- Bi4Ge3O12 (I-43d): hybrid DFT (HSE06) calculated E_g^dir 5.05 eV; vs experimental value: band gap = 4.1 eV (eulytite, 298 K, approximate)
- cubic SiP2O7 (Pa-3, no. 205): PBE0 (remark: the highest of several) ν_LO(Γ) 1364 cm^-1
- Li2GeO3 (Cmc21): vdW-DF2 formation energy per atom -2.18 eV per atom
- 3R-LaCuO2: PBE+D3 (remark: the highest of several in any direction) ν_LO(Γ) 682 cm^-1
- K2Si2O5 (Cc, no. 9): hybrid DFT (HSE06) calculated energy gap 6.10 eV
- rock-salt LaSb (Fm-3m): rev-vdW-DF2 cell length a 6.506 angstrom; vs experimental value: a = 6.49 Å (powder, X-ray diffraction)
- zinc-blende GaP (F-43m, no. 216), on the r2SCAN structure: hybrid DFT (HSE06) calculated energy gap 2.26 eV; vs experimental value: band gap = 2.26 eV (300 K)
- Na2ZnSn2S6 (Fdd2, no. 43): MS2 calculated energy gap 2.18 eV; vs experimental value: band gap = 2.71 eV (orthorhombic)
- delta-YH2 (Fm-3m, no. 225): PET-OMATPES (a learned potential that was trained on r²SCAN), at its own relaxed structure and not DFT's formation energy per atom -0.81 eV per atom; vs experimental value: formation enthalpy = -226 kJ/mol (from hydrogen-saturated metal and H2 gas, van't Hoff plot)
- tetragonal CsAuCl3 perovskite (I4/mmm): r²SCAN+rVV10 formation energy per atom -1.32 eV per atom
- Heusler Pd2TiIn, on the r2SCAN structure: RPA (remark: from hcp Ti and fcc In) formation energy per atom -0.65 eV per atom
- rock-salt NaBr (Fm-3m): optB88-vdW volume 26.3 Å³/atom; vs experimental value: volume = 26.65 Å³/atom (305 K, diffraction)
- rock-salt RbI, on the r2SCAN+rVV10 structure: G0W0@r²SCAN calculated E_g^dir 6.51 eV; vs experimental value: band gap = 6.15 eV (NaCl structure)
- A15 Nb3Ir: DFT-LDA volume 16.4 Å³/atom; vs experimental value: volume = 16.92 Å³/atom (diffraction)
- B1 PbTe: PBE+D3 highest vibrational frequency at Γ including longitudinal-transverse optical splitting 115 cm^-1, ν_LO(Γ) 115 cm^-1; vs experimental value: zone-centre LO phonon = 114 cm⁻¹ (temperature-independent, neutron scattering and tunneling)
- barite-type BaCrO4: rVV10 calculated energy gap 2.74 eV; vs experimental value: band gap = 2.63 eV
- MnV2O4 (Fd-3m, no. 227): PBE0 m_spin(Mn) 4.03 Bohr magnetons, m_spin(V) 1.56 Bohr magnetons; vs experimental value: ordered moment = 4.2 μB (for Mn, roughly, at 5 K, by neutron diffraction, on a powder), ordered moment = 1.3 μB (for V, roughly, at 5 K, by neutron diffraction, on a powder)
- Ir2S3 (Pbcn, no. 60): HSE06+D3 cell length a 8.356 angstrom, b lattice parameter 5.945 angstrom, c-axis length 6.082 angstrom
- AsI3 (R-3, no. 148): vdW-DF2 cell length a 7.504 angstrom, c-axis length 22.048 angstrom; vs experimental value: a = 7.18 Å (hR8)
- ZnCr2Se4 (Fd-3m, no. 227): r²SCANh calculated E_g^dir 1.42 eV; vs experimental value: band gap = 1.28 eV (cubic normal spinel, single crystal, 300 K, optical)
- L21 Rh2CuSn: hybrid DFT (HSE06) cell length a 6.144 angstrom; vs experimental value: a = 6.146 Å (Heusler)
- Heusler Ni2NbGa (Fm-3m, no. 225): LAK volume 13.6 Å³/atom
- cubic Si3N4: PBE+D3 cell length a 7.736 angstrom; vs experimental value: a = 7.738 Å (γ, spinel)
- sinoite (Si2ON2): DFT (PBEsol) cell length a 8.919 angstrom, b lattice parameter 5.518 angstrom, c-axis length 4.865 angstrom; vs experimental value: a = 8.871, b = 5.491, c = 4.85 Å (diffraction, on the paper's own axes)